Calculated properties

formula; space group; case; method; remark; result; experiment
ScAl4N5; I-4m2; -; AK13; -; electron effective mass 0.60 m_e; -
Sn2GePb5; Pm; -; PBEsol; without LO-TO splitting; ω_max(Γ) 168 cm^-1; -
Pb4SSe2Te; R3m; at a pressure of 6 GPa; GFN1-xTB (tight binding); without LO-TO splitting; ω_max(Γ) 281 cm^-1; -
TiWAl; P63/mmc; -; LDA; -; average volume per atom 14.9 A^3/atom; -
aluminium arsenide; -; sheared by +4.5% between the [001] and [110] axes; PBEsol; without LO-TO splitting; ω_max(Γ) 357 cm^-1; unstrained AlAs (zinc blende, F-43m): highest zone-centre phonon = 363 cm⁻¹ (Raman)
AlGa3AsSb3; Pmm2; -; HSE06; -; average volume per atom 27.4 A^3/atom; -
MoPtAl2; P4/mmm; -; r2SCAN; "doubtful: differences from other cells or methods may come from unequal k-meshes, smearings or other settings; without LO-TO splitting"; ω_max(Γ) 362 cm^-1; -
H3F2; P1; at a pressure of 3 GPa; PET-OMAD-S+D3(BJ) (machine-learned potential); -; average volume per atom 8.4 A^3/atom; -
RbKTl2Br2Cl2; P2/m; -; PBEsol; -; "transverse sound velocity v_t of the polycrystalline aggregate 1.303 km s⁻¹; Debye temperature Θ_D from the average sound velocity 133.2 K"; -
InGaSSe; C2/m; -; SCAN+rVV10; -; electron effective mass 0.28 m_e; -
InGa2B2P5; R3m; -; PBEsol; -; average volume per atom 17.4 A^3/atom; -
MgZnCdSeTe2; C2; -; N12-SX; -; calculated E_g 2.08 eV; -